Simulation summary

[hybrid DFT (HSE06)] IrPt (space group R-3m): volume per atom = 14.6 Å³ per atom
[DFT-PBEsol] NiFeCo2Zr2 (space group C2/m): volume per atom = 13.4 Å³ per atom
[r2SCAN+SOC] VNbTa4N6 (space group P-6): volume per atom = 11.0 Å³ per atom
[MACE-MPA-0 (machine-learned potential)] Ta5ZrC3 (space group P3m1): volume per atom = 14.2 Å³ per atom
[PET-MAD-S 1.6 (machine-learned potential)] Sn4SrSe5 (space group Immm): volume per atom = 28.2 Å³ per atom
[DFT (LDA)] ordered Mg0.25Cd0.75Te (space group Amm2): volume per atom = 32.5 Å³ per atom
[HSE06+D3(BJ)] ScHBrI (space group R3m): volume per atom = 20.3 Å³ per atom
[rev-vdW-DF2] 2H-WS2 (space group P63/mmc), uniaxially strained by +2% along [1-100]: volume per atom = 18.2 Å³ per atom; vs observed: unstrained WS2 (P63/mmc): volume = 17.68 Å³/atom (diffraction)
[SOGGA] LaScO3 (space group R3c): volume per atom = 13.1 Å³ per atom; vs observed: LaScO3 (Pnma): volume = 13.31 Å³/atom (diffraction)
[DFT-PBEsol] ordered Sc0.5Ga0.5N (space group C2/m): volume per atom = 10.4 Å³ per atom
[PET-MAD-S 1.6 (machine-learned potential)] B32 AlLi, biaxially strained by +1.5% in the (110) plane: volume per atom = 16.3 Å³ per atom
[rVV10] VOCl (space group C2/m): volume per atom = 16.4 Å³ per atom; vs observed: VOCl (Pmmn): volume = 16.44 Å³/atom (diffraction)
[DFT (r2SCAN)] AlGaCuTi (space group Pmmm): volume per atom = 14.3 Å³ per atom
[hybrid DFT (HSE06)] ordered Ba0.5Sr0.5CaSn (space group Pmn21): volume per atom = 36.8 Å³ per atom
[WC] AgAl (space group Cmme): volume per atom = 16.3 Å³ per atom; vs observed: AgAl (R-3m): volume = 17.18 Å³/atom (diffraction)
[DFT (r2SCAN)] SnIn4O8 (space group C2/m): volume per atom = 14.4 Å³ per atom
[optB88-vdW] Cs2H2FI3 (space group Fmm2): volume per atom = 35.3 Å³ per atom
[DFT-PBEsol] V2CuO6 (space group P-1), uniaxially strained by +1% along [001]: volume per atom = 12.8 Å³ per atom
[PET-OMat-S (machine-learned potential)] Ti2WIn (space group P4/mmm), +1% uniaxial strain along [110]: volume per atom = 17.8 Å³ per atom
[DFT-PBEsol] WLu6O12 (space group R-3): volume per atom = 12.6 Å³ per atom
[DFT (r2SCAN)] L21 Ru2VSi, pressurized to 7.5 GPa (remark: not the ground state): volume per atom = 12.5 Å³ per atom
[HSE06+D3(BJ)] Ga2Te5 (space group C2/m): volume per atom = 29.3 Å³ per atom
[DFT (r2SCAN)] Ba2InSbO6 (space group Fm-3m): volume per atom = 14.2 Å³ per atom
[DFT (LDA)] Mn2N (space group P63/mmc), pressurized to 2 GPa: volume per atom = 8.2 Å³ per atom